DFT results

Formula & Symmetry & System & measured & Method & Remark & Atomic volume [Å^3/atom] \\
\hline
YRu$_2$BP & No. 63 & - & - & LDA & - & 14.5 \\
Ca$_2$Zn$_2$GeSn & No. 187 & - & - & r²SCAN & - & 23.4 \\
Sc$_3$Sb$_2$Bi & No. 194 & - & - & r²SCAN & - & 26.2 \\
Li$_4$Ta$_3$NbO$_{12}$ & No. 229 & - & - & r²SCAN & - & 12.2 \\
Cd$_3$Hg$_2$ZnTe$_6$ & No. 156 & +0.8% biaxial strain in the (0001) plane & - & Stillinger-Weber (force field) & - & 33.1 \\
Rb2NiF5 & P4/mmm & no spin & - & r²SCAN & - & 17.8 \\
La$_4$PTe$_2$S & No. 10 & - & - & MACE-MPA-0 (machine-learned potential) & - & 30.1 \\
CaCd2S3 & C2/m & - & - & HSE06 & - & 21.2 \\
CaAu$_4$In$_2$ & No. 139 & -3% biaxial strain in the (100) plane & - & PBEsol & - & 19.6 \\
ScCoBC & No. 25 & - & - & r²SCAN & - & 11.1 \\
ZrS$_3$ (zirconium trisulphide) & No. 11 & - & - & PET-MAD-S 1.6+D3(BJ) (machine-learned potential) & - & 20.8 \\
LiSb$_3$O$_4$Br$_2$ & No. 38 & -1% biaxial strain in the (100) plane & - & r2SCAN+D4+SOC & - & 17.0 \\
CdIn$_2$GeBi$_4$ & No. 121 & - & - & r²SCAN & - & 36.7 \\
LiO (dilithium peroxide) & No. 225 & - & LiO (P63/mmc): volume 8.47 Å³/atom (diffraction) & PBEsol & - & 8.0 \\
Sr$_2$GeO$_2$Te$_2$ & No. 12 & at 3 GPa & - & r²SCAN & - & 22.0 \\
Sr2BiSbO4BrCl & Pm & at 8 GPa & - & PET-OMat-S+D3(BJ) (machine-learned potential) & - & 19.0 \\
C20H8S2 & P21/c & - & volume 10.75 Å³/atom (173 K, diffraction) & r2SCAN+D3(BJ) & - & 10.5 \\
Ta$_4$Pd & No. 87 & - & - & EAM (force field) & - & 17.9 \\
CsRbNa$_2$Cd$_2$O$_4$ & No. 5 & - & - & PBEsol & - & 18.4 \\
C4H6I2N2Zn & Cmcm & at 4 GPa & C4H6I2N2Zn (Cmcm) at ambient pressure: volume 17.37 Å³/atom (220 K, diffraction) & rVV10 & - & 13.6 \\
C$_6$Al$_2$Cl$_{10}$N$_2$S$_4$ & No. 2 & at 0.5 GPa & C6Al2Cl10N2S4 (P-1) at ambient pressure: volume 22.63 Å³/atom (293 K, diffraction) & HSE06+D3 & - & 21.9 \\
PtCu$_6$In & No. 187 & - & - & PBEsol & - & 12.9 \\
Pr$_2$ZrO$_2$ & No. 139 & - & - & r²SCAN & doubtful: it relaxed to a cell whose proportions differ from the given one's by over 8% & 24.3 \\
CH3Cl & P21/c & - & - & PET-OMat-S+D3(BJ) (machine-learned potential) & - & 12.8 \\